{"formula": "ordered Cd0.5Zn0.5O", "sg": "P3m1, no. 156", "case": "keeping the MgZnO2 lattice", "xc": "DFT (PBE)", "mean distance to the nearest neighbour [Å]": 1.947, "mean distance from the Cd site to its 4 nearest neighbours [Å]": 2.090}
{"formula": "SiO2", "sg": "Pna21, no. 33", "xc": "Tersoff (force field)", "volume [Å³ per atom]": 15.8, "experimental value": "SiO2 (P3221): volume = 12.56 Å³/atom (diffraction)"}
{"formula": "GaYN2", "sg": "I41/amd, no. 141", "xc": "DFT (PBE)", "density [g/cm³]": 6.105, "mean distance to the nearest neighbour [Å]": 2.058, "lattice constant a [Å]": 4.871, "lattice constant c [Å]": 8.557, "mean distance from the Ga site to its 6 nearest neighbours [Å]": 2.286}
{"formula": "CoFeB2", "sg": "P21/m, no. 11", "xc": "MACE-MPA-0 (machine-learned potential)", "energy of formation [eV per atom]": -0.36}
{"formula": "ordered InP0.5As0.5", "sg": "P3m1, no. 156", "case": "+3% (0001) biaxial strain", "xc": "r2SCAN meta-GGA", "strain normal to the (0001) plane [%]": -1.671}
{"formula": "PtCs2H6", "sg": "Fm-3m, no. 225", "xc": "DFT (PBEsol)", "lattice constant a [Å]": 8.839, "density [g/cm³]": 4.491, "mean distance to the nearest neighbour [Å]": 1.986, "experimental value": "a = 8.95 Å"}
{"formula": "PbSi3C2Ge2", "sg": "P3m1, no. 156", "xc": "GFN1-xTB (tight binding)", "volume [Å³ per atom]": 17.3}
{"formula": "YCe", "sg": "R-3m, no. 166", "xc": "DFT (PBE)", "lattice constant a [Å]": 3.511, "lattice constant c [Å]": 17.34, "density [g/cm³]": 6.163, "mean distance to the nearest neighbour [Å]": 3.511}
{"formula": "Cu2SeTe", "sg": "P-6m2", "case": "+1.6% uniaxial strain along [0001]", "xc": "DFT-LDA", "density of states within about 0.2 eV of the Fermi level [states/eV per atom]": 0.544, "mean Fermi velocity [10⁵ m/s]": 6.788}
{"formula": "NaNbO2", "sg": "P63/mmc", "xc": "optB88-vdW", "bulk modulus [GPa]": 154}
{"formula": "ordered Hf0.25Ti0.75O2", "sg": "P2/m, no. 10", "xc": "DFT (PBE)", "hole mass (harmonic mean over directions) [m_e]": 2.342}
{"formula": "IrRuO4", "sg": "P-421m, no. 113", "xc": "r2SCAN+rVV10", "density of states within about 0.4 eV of the Fermi level [states/eV per atom]": 0.459}
{"formula": "AgCo", "sg": "Cmmm, no. 65", "xc": "DFT (PBEsol)", "density of states within about 0.2 eV of the Fermi level [states/eV per atom]": 1.158, "mean Fermi velocity [10⁵ m/s]": 3.145, "spin polarisation near the Fermi level [%]": -74.97, "largest spin moment on one atom [μB]": 1.828}
{"formula": "WSe2", "case": "2D slab, keeping the WS2 lattice", "xc": "HSE06@PBE", "calculated smallest direct gap [eV]": 2.737}
{"formula": "Sn2CrWTe6", "case": "sheet", "xc": "DFT (PBEsol)", "net moment [μB per atom]": 0.25}
{"formula": "ordered MoSe1.75S0.25", "case": "2D slab, biaxial strain ε_∥ = +1%", "xc": "GFN1-xTB (tight binding)", "hole mass (harmonic mean over directions) [m_e]": 1.782, "energy relative to the unstrained cell [meV/atom]": 1.907, "mean in-plane stress, positive in tension [N/m]": 0.933}
{"formula": "SnF4", "sg": "I4/mmm, no. 139", "case": "pressurized to 2 GPa", "xc": "r2SCAN+D3(BJ)", "remark": "doubtful", "lattice constant c [Å]": 7.493, "experimental value": "SnF4 (SnF4 type, I4/mmm) at ambient pressure: a = 4.048, c = 7.93 Å"}
{"formula": "WZ InP", "xc": "DFT (PBE)", "lattice constant a [Å]": 4.206, "lattice constant c [Å]": 6.902, "density [g/cm³]": 4.578, "mean distance to the nearest neighbour [Å]": 2.578, "shortest distance from In to another atom [Å]": 2.578, "experimental value": "InP (F-43m): density = 4.787 g/cm³ (300 K); InP (P63mc): a = 4.142, c = 6.801 Å (nanostructure, X-ray diffraction)"}
{"formula": "Al2Ga4N3As3", "sg": "P3m1, no. 156", "xc": "DFT (PBEsol)", "density of states within about 0.4 eV of the Fermi level [states/eV per atom]": 0.085}
{"formula": "wolframite-type TaScO4", "sg": "P2/c, no. 13", "case": "+3% axial strain in the [001] direction", "xc": "DFT (PBE)", "hole mass (harmonic mean over directions) [m_e]": 3.587, "energy relative to the unstrained cell [meV/atom]": 6.897, "uniaxial stress, positive in tension [GPa]": 6.445}
{"formula": "zircon ThGeO4", "case": "-3% axial strain in the [100] direction", "xc": "DFT (PBEsol)", "static permittivity": 14.1}
{"formula": "Al2InSc4N7", "sg": "R3m, no. 160", "case": "+0.75% axial strain in the [1-100] direction", "xc": "DFT (PBE)", "energy relative to the unstrained cell [meV/atom]": 0.556, "uniaxial stress, positive in tension [GPa]": 2.313}
{"formula": "Sr2ScAsO6", "sg": "P4/mmm", "xc": "PET-OMAD-S (machine-learned potential)", "shear modulus (Hill average) [GPa]": 88.94, "Young's modulus (Hill average) [GPa]": 221.0, "elastic constant C11 [GPa]": 290.1, "elastic constant C12 [GPa]": 81.23, "elastic constant C13 [GPa]": 64.37, "elastic constant C33 [GPa]": 288.9}
{"formula": "PtGe", "sg": "F-43m, no. 216", "case": "keeping the SnGe lattice", "xc": "r2SCAN meta-GGA", "density of states within about 0.2 eV of the Fermi level [states/eV per atom]": 0.557, "mean Fermi velocity [10⁵ m/s]": 7.172}
{"formula": "ordered Sn0.5Ge0.5Se", "sg": "R-3m, no. 166", "case": "+3.6% shear deformation between [11-20] and [1-100]", "xc": "rev-vdW-DF2", "energy relative to the unstrained cell [meV/atom]": 3.812, "shear stress [GPa]": 1.316}
{"formula": "chalcopyrite InCuS2", "case": "-2% (001) biaxial strain", "xc": "DFT (PBE)", "volume [Å³ per atom]": 21.5, "experimental value": "unstrained InCuS2 (I-42d): volume = 21.20 Å³/atom (diffraction)"}
{"formula": "cubic BaTiO3", "sg": "Pm-3m", "case": "-2% biaxial strain in the (001) plane", "xc": "B3LYP", "calculated band gap [eV]": 3.31, "experimental value": "unstrained BaTiO3 (Pm-3m): band gap = 3.41 eV (thermal gap from high-temperature equilibrium conductivity (above 600 C), conductivity minimum vs PO2)"}
{"formula": "HfGeSi2O8", "sg": "P3m1, no. 156", "xc": "DFT-LDA", "calculated smallest direct gap [eV]": 4.133}
{"formula": "AlGaIn2O6", "sg": "P-6m2, no. 187", "xc": "DFT (PBEsol)", "density [g/cm³]": 6.230, "mean distance to the nearest neighbour [Å]": 1.964, "lattice constant a [Å]": 3.293, "lattice constant c [Å]": 11.98, "mean distance from the In site to its 6 nearest neighbours [Å]": 2.183}
{"formula": "CuAu-I ordered Ga0.5In0.5As", "sg": "P-4m2, no. 115", "case": "-0.5% (001) biaxial strain", "xc": "r2SCAN meta-GGA", "energy relative to the unstrained cell [meV/atom]": 0.443, "mean in-plane stress, positive in tension [GPa]": -0.494}
{"formula": "PdCo", "sg": "Pmmn, no. 59", "case": "-0.75% (010) biaxial strain", "xc": "MEAM (force field)", "remark": "doubtful: it relaxed to a cell whose proportions differ from the given one's by over 8%", "energy relative to the unstrained cell [meV/atom]": 2.358, "mean in-plane stress, positive in tension [GPa]": -3.897}
{"formula": "TiHfPb2O6", "sg": "P4mm, no. 99", "xc": "DFT (PBE)", "calculated band gap [eV]": 1.72}